Ca2RhPt3 (space group R-3m) by HSE06 (remark: without LO-TO splitting) → highest zone-center phonon 236 cm-1
stannite-type CoCu₂GeSe₄ by r2SCAN+rVV10 → largest spin moment on one atom 2.294 μB
CdBeSr₄P₂As₂ (space group Pm) by optB88-vdW → calculated band gap 0.44 eV
TaSe₂H (space group R3m) by r2SCAN+D3(BJ) → lowest optical phonon at the zone centre (negative if imaginary) 158.3 cm⁻¹
B2AsP (space group P3m1), 2 + 2 superlattice by PET-MAD-S 1.6 (machine-learned potential) → mean lattice thermal conductivity at 300 K 298.3 W/(m K), lattice thermal conductivity across the c axis at 300 K 378.8 W/(m K), lattice thermal conductivity along the c axis at 300 K 137.2 W/(m K), mean lattice thermal conductivity at 300 K with a single isotope of each element 315.8 W/(m K)
Ni₂Pt₇ (space group P-31m), +2.4% equibiaxial strain in (11-20), other strain components zero by EV93 → calculated band gap 0.00 eV
SnMg₄Sb (space group P4/mmm) by PBEsol → lowest optical phonon at the zone centre (negative if imaginary) 71.13 cm⁻¹, resistivity from phonons at 300 K (in the basal plane) 24.47 μΩ cm, resistivity from phonons at 300 K (along c) 24.28 μΩ cm, electron-phonon coupling constant λ 0.468, electrons' mean free path at 300 K 6.891 nm
SrCaF4 (space group R-3m) by PBEsol → volume 14.6 Å³/atom
In₃AlSe₄ (space group Pm-3m) by PBEsol → density of states within about 0.2 eV of the Fermi level 0.423 states/eV per atom
AlGa2AsO7 (space group Cm) by PBEsol → lowest optical phonon at the zone centre (negative if imaginary) 23.81 cm⁻¹, mean electronic relative permittivity 3.591, long-wavelength refractive index (mean over directions) 1.895
Zn₂HgMgS₄ (space group I-42m) by PET-OMat-S+D3(BJ) (machine-learned potential) → bulk modulus 66 GPa
Zn₂Mg₂S₃Se (space group R3m), keeping the Cd₂Zn₂S₃Se lattice by r2SCAN → mean distance to the nearest neighbour 2.444 Å, mean distance from the Mg site to its 4 nearest neighbours 2.486 Å
TaAlO₄ (space group F-43m) by PET-OMAD-S (machine-learned potential) → lowest optical phonon at the zone centre (negative if imaginary) 38.44 cm⁻¹
Zn₂SrF₆ (space group P-31m), under uniaxial strain of +1% in the [1-100] direction by r2SCAN → volume 14.2 Å³/atom
BiAg₃S₄ (space group I-42m) by rev-vdW-DF2 → calculated band gap 0.00 eV
Si₄C₃Ge (space group P-43m), (001) biaxial strain, ε = +3% by LDA → energy relative to the unstrained cell 20.96 meV/atom, mean in-plane stress, positive in tension 8.879 GPa
Sn₂TeSe₅S (space group Cm) by LDA (remark: doubtful: it includes the strain energy of another functional's geometry) → energy of mixing from Sn2TeS6 and Sn2TeSe6 in the P-31m structure 1.620 meV/atom
Pt₂Co₃Al (space group P2/m), keeping the FeCo₃Pt₂ lattice by BLYP+SOC → magnetic moment 0.61 μB/atom
Sc₂Sr₂O₅ (space group C2/m) by mBJ → calculated band gap 5.10 eV
ScLuS₂BrCl (space group Pmm2) by rVV10 → lowest optical phonon at the zone centre (negative if imaginary) 58.23 cm⁻¹
ZnCu₂ICl₃ (space group Cm) by PET-OMat-S+D3(BJ) (machine-learned potential) → volume 23.2 Å³/atom
Mn4Rh4BiSb3 (space group P-43m) by PBEsol → volume 18.4 Å³/atom
CdAu₂GeTe₄ (space group I-42m) by PBEsol → elastic constant C33 61.03 GPa, elastic constant C44 21.80 GPa, Poisson's ratio (Hill average) 0.371, longitudinal speed of sound in a polycrystal 3.140 km/s, transverse speed of sound in a polycrystal 1.422 km/s, elastic Debye temperature 152.1 K
InGaAsBi (space group P3m1) by PBEsol → shear modulus (Hill average) 22.41 GPa, Young's modulus (Hill average) 58.15 GPa, elastic constant C11 80.08 GPa, elastic constant C12 37.00 GPa, elastic constant C13 24.47 GPa, elastic constant C33 99.07 GPa
Cd₂Sc₂C (space group R-3m) by vdW-DF-cx → density of states within about 0.2 eV of the Fermi level 0.605 states/eV per atom
Ga₄P₂AsSb (space group P3m1), under uniaxial strain of +2% in the [1-100] direction by PET-OMat-S (machine-learned potential) → volume 24.0 Å³/atom
Ga₅Zn₃ (space group R-3m) by r2SCAN → volume 16.7 Å³/atom
B1 ScS, under uniaxial strain of -2.25% in the [001] direction by M06-SX → volume 17.3 Å³/atom [measured: unstrained ScS (Fm-3m): volume 17.23 Å³/atom (diffraction)]
Na2HgSiS3Se (space group Cm) by PBEsol → volume 23.0 Å³/atom
TiHfPb₂O₆ (space group Cm) by HSE06 (remark: doubtful: it includes the strain energy of another functional's geometry) → energy of mixing from PbHfO3 and PbTiO3 in the Ima2 structure 3.171 meV/atom
HfSi₂GeO₈ (space group Cmm2), at p = 3 GPa by HSE06 → calculated band gap 4.73 eV
V₂PbO₆ (space group C2/m) by HSE06 → formation energy -2.17 eV/atom [measured: V2PbO6 (Pnma): formation enthalpy -1842 kJ/mol (room-temperature solution calorimetry)]